Computed values

trigonal HgSiCS (P3m1, #156) was studied in HSE06@PBE (remark: doubtful: the step to a band edge, which was taken from another method's bands, may not hold here), where its theoretical band gap equals 1.05 eV.
Experimentally, In0.5Ga0.5N (alloy, wurtzite, P63mc) has a band gap of 1.75 eV (film, 295 K, optical absorption). Within DFT (LDA), monoclinic GaInN2 (Cm, #8) ((010) biaxial strain, ε = -1.5%) is found to have a theoretical band gap of 0.70 eV.
trigonal Al4Ga4P7As (P3m1, #156) (uniaxial [0001] strain of -0.5%) was studied in PBE0@PBE, where its theoretical band gap equals 2.56 eV.
orthorhombic TlAsI4 (Cmmm, #65) was studied in DFT-PBE, where its theoretical band gap equals 0.31 eV.